DFT results

According to PBEsol+D3, AlGa3P2As2 (P3m1) (at 4 GPa) has a computed direct band gap of 1.029 eV.
According to r2SCAN meta-GGA, Al$_2$TeSe$_4$ (No. 87) ((001) plane strained biaxially by -1%) has a computed direct band gap of 2.080 eV.
At the WC level, Ba$_2$SrNb$_2$O$_8$ (No. 166) (with the lattice vectors of Ba$_2$SrV$_2$O$_8$) shows a computed direct band gap of 4.649 eV.
According to HSE06 hybrid DFT, ZnCdSn$_2$P$_2$As$_2$ (No. 5) (+3% [001] uniaxial strain) has a computed direct band gap of 0.792 eV, a strain energy per atom of 4.259 meV atom⁻¹ and a stress along the uniaxial loading direction (positive for tension) of 1.845 GPa.
According to revPBE0, Cs$_2$H$_2$SSe (No. 6) has a computed direct band gap of 4.831 eV.
According to HSE06 hybrid DFT, Ga$_2$Al$_3$N$_5$ (No. 160) (under an applied pressure of 2 GPa) has a computed direct band gap of 4.277 eV. As measured, Ga2Al3N5 (alloy, P63mc) has a band gap of 5.0 eV (film, 10 K, band-edge photoluminescence peak).
According to GW (G0W0@r2SCAN), In$_3$Ga$_5$P$_2$As$_6$ (No. 160) (+1.2% shear, axes [1-100] and [0001]) has a computed direct band gap of 0.784 eV.
According to evGW0@r2SCAN, SrFe2S4 (I4/m) (on the lattice of BaFe2S4) has a computed direct band gap of 3.647 eV.
At the r2SCANh level, SnGeO4 (I-4m2) (-0.8% biaxial strain in the (001) plane) shows a computed direct band gap of 3.579 eV.
According to SCAN+rVV10, SbSeI (No. 186) has a computed direct band gap of 1.374 eV.
At the HSE06 hybrid DFT level, t-ZrO$_2$ (under uniaxial strain of +2% in the [001] direction, other dimensions fixed) shows a computed direct band gap of 5.840 eV. In experiments on ZrO2 (tetragonal, P42/nmc), the smallest direct gap is 5.87 eV (film, nanostructure, 5 nm layers in Al2O3 nanolaminate, Al2O3 absorption subtracted, optical transmission and reflection).
At the DFT-LDA level, Ag2CuAsS4 (I-4) shows a computed direct band gap of 0.172 eV.
According to HSE06@PBE, NaCl (No. 63) has a computed direct band gap of 6.008 eV. In experiments on NaCl (Fm-3m), the band gap is 8.75 eV (at an uncertain temperature).
According to DD-RSH-CAM+SOC, SrIn$_2$P$_2$ (No. 194) has a computed direct band gap of 0.905 eV.
According to LC-ωPBE, Ba2CaSe3 (P-3m1) (on the lattice of Ba2CaTe3) has a computed direct band gap of 7.668 eV.
According to HSE06 hybrid DFT, In$_2$GaP$_3$ (No. 119) (under an applied pressure of 4 GPa) has a computed direct band gap of 1.920 eV.
At the HISS level, chalcopyrite AgInS$_2$ (No. 122) (+2% [100] uniaxial strain) shows a computed direct band gap of 2.086 eV, a strain energy per atom of 0.945 meV atom⁻¹ and a stress along the uniaxial loading direction (positive for tension) of 0.632 GPa. As measured, unstrained AgInS2 (tetragonal chalcopyrite, I-42d) has a band gap of 1.87 eV.
At the PBE0 level, CuGaSSe (No. 24) (with the lattice vectors of CuInSSe) shows a computed direct band gap of 1.847 eV. As measured, unstrained CuGaSSe (I-42d) has a band gap of 2.08 eV (experimental value quoted from Samanta).
According to r2SCANh, NaAlS$_2$ (No. 115) has a computed direct band gap of 3.883 eV.
According to LDA+SOC, Pb$_4$SnTe$_5$ (No. 12) (remark: doubtful: the gap is so narrow that the bands may be crossed or inverted) has a computed direct band gap of 0.038 eV. Experiment gives Pb0.8Sn0.2Te (alloy, Fm-3m) a band gap of 0.21 eV (300 K, p-type, near-surface region, from extrapolation of capacitance curve, electrolyte capacitance-voltage).
According to r2SCAN meta-GGA, NaHgSbS$_4$ (No. 82) has a computed direct band gap of 2.080 eV.
At the SCAN level, BaZnS$_2$ (No. 166) shows a computed direct band gap of 3.537 eV.
According to HSE06 hybrid DFT, BiSbIn$_2$O$_6$ (No. 31) (-1% [001] uniaxial strain) has a computed direct band gap of 3.239 eV.
At the HSEsol level, Sr2ZnBiAs (Cmc21) shows a computed direct band gap of 0.848 eV and a directionally averaged hole effective mass (harmonic mean) of 0.144 m_e.
According to PBE0, Ag$_2$Cu$_2$TiSe$_4$ (No. 121) has a computed direct band gap of 3.087 eV, a modulus of rigidity (Hill average) of 19.32 GPa, a VRH-averaged elastic modulus E of 51.10 GPa, a C$_{11}$ of 74.77 GPa, a C$_{12}$ of 30.36 GPa and a C$_{13}$ of 37.04 GPa.
At the DFT-LDA level, half-Heusler TiCoSb (F-43m) (+2.4% biaxial strain in the (001) plane, other dimensions held) shows a computed direct band gap of 1.708 eV.
At the HSE06 hybrid DFT level, In$_3$GaAlP$_5$ (No. 160) shows a computed direct band gap of 1.542 eV and a directionally averaged hole effective mass (harmonic mean) of 0.249 m_e.
At the HSE06 hybrid DFT level, Sc5GaN6 (P2/m) shows a computed direct band gap of 1.339 eV and a directionally averaged hole effective mass (harmonic mean) of 0.395 m_e.
According to HSE06 hybrid DFT, CdAlAsTe (No. 160) has a computed direct band gap of 1.081 eV.
According to r2SCAN meta-GGA, BaSrTe$_2$ (No. 166) (+3% [11-20] uniaxial strain) has a computed direct band gap of 2.495 eV.
At the HISS level, Ga$_6$Se$_5$S (No. 156) (under an applied pressure of 1.5 GPa) shows a computed direct band gap of 2.263 eV.
At the WC level, β-TeO$_3$ ((11-20) plane strained biaxially by -1.5%) shows a computed direct band gap of 1.716 eV.